Ag2InScSe3S (P1) | r2SCAN | lowest zone-centre optic mode frequency (negative when imaginary): 23.82 cm-1 | one-third of the trace of the high-frequency dielectric tensor: 6.641 | long-wavelength refractive index n∞ averaged over polarisation directions: 2.577
aluminium thiophosphate (I-4) | MACE-MPA-0 (machine-learned potential) | B0: 24 GPa
La2Ni3Ge (P-6m2) | HSE06 | B0: 89 GPa
Ta5Cr (P4/mmm) | PBEsol (remark: without LO-TO splitting) | highest phonon wavenumber at q = 0 (without LO–TO splitting): 230 cm-1
Hf2NbSi (P4/mmm) | PET-OMAD-S (machine-learned potential) | B0: 129 GPa
tetradymite Bi2Te2S, [11-20], [0001] shear strain component = +1.2% | r2SCAN | calculated direct gap Eg,dir: 0.585 eV [experiment: unstrained Bi2Te2S (R-3m): band gap = 0.22 eV (polycrystal, from the Seebeck coefficient against temperature)]
HP-bismuth trioxide, (10-10) in-plane biaxial strain of +0.8% | PBEsol | volume per atom: 16 Å^3/atom [experiment: unstrained Bi2O3 (P-421c): volume = 16.88 Å³/atom (diffraction)]
V2RuNiSn2 (I-42d) | PBEsol (remark: without LO-TO splitting) | highest phonon wavenumber at q = 0 (without LO–TO splitting): 279 cm-1